[LDA] MnS in P42/mnm: largest on-site spin moment = 3.629 μ_B [experiment: MnS (α, Fm-3m): ordered moment 5 μB (for Mn, low temperature, neutron diffraction)]
[r2SCAN] Ag₅MgBaP₂ in P4/mmm (remark: doubtful): DOS within ~0.2 eV of EF = 0.255 states/eV per atom
[LDA] NiZnCe₂N in P4/mmm: calculated E_gap = 0.0 eV
[optPBE-vdW] SnCdAsSb in Cc, -1% uniaxial strain along [001]: E(ε) − E(0) = 0.557 meV per atom, uniaxial stress σ (positive in tension) = -0.507 GPa
[TM] IrSe2 in Pa-3: V/N = 18 Å^3/atom [experiment: IrSe2 (Pnma): volume 19.35 Å³/atom (diffraction)]
[HSE06] Ag₂USi₂ in P4/nmm: DOS within ~0.2 eV of EF = 0.369 states/eV per atom, spin polarisation of the electronic states near the Fermi level = 21.63 %, largest on-site spin moment = 2.635 μ_B
[r2SCAN] SnAu₆Rb₂Ge in R3m: median optical transition energy = 1.505 eV
[PET-OMat-S+D3(BJ) (machine-learned potential)] BiSc₂SbTe₆ in Cm: ΔEf = -0.7 eV atom⁻¹
[MACE-MPA-0 (machine-learned potential)] Y4SnTe4 in C2/m, +0.75% biaxial strain in the (100) plane: V/N = 34 Å^3/atom
[PBEsol] In₂CuAgSe₄ in I4̄2m: V/N = 26 Å^3/atom
[PBEsol] LuNiPb in P63mc: ΔEf = -0.4 eV atom⁻¹
[revTPSS] AlCu₂BS₄ in Aem2: median optical transition energy = 5.607 eV
[SevenNet-0 (machine-learned potential)] Si₅C₂Sn₃ in Cm: V/N = 20 Å^3/atom
[BLYP] Sn₂AuCu₉ in P4/mmm: DOS within ~0.4 eV of EF = 0.289 states/eV per atom
[r2SCAN] HfGaNaTe₄ in Cm: V/N = 32 Å^3/atom
[vdW-DF-C09] PtRu in P4/mmm, +2.25% shear strain between [001] and [100] (remark: without LO-TO splitting): highest-frequency Γ mode without LO–TO splitting = 214 cm⁻¹